Calculated properties

crystal  symmetry  case  functional  volume per atom [A^3/atom]  experiment
ZrSi  Cmcm  -  DFT (PBEsol)  20.0  volume = 17.49 Å³/atom (diffraction)
Sn3Ge4C  P3m1  at 6 GPa  HISS  21.9  -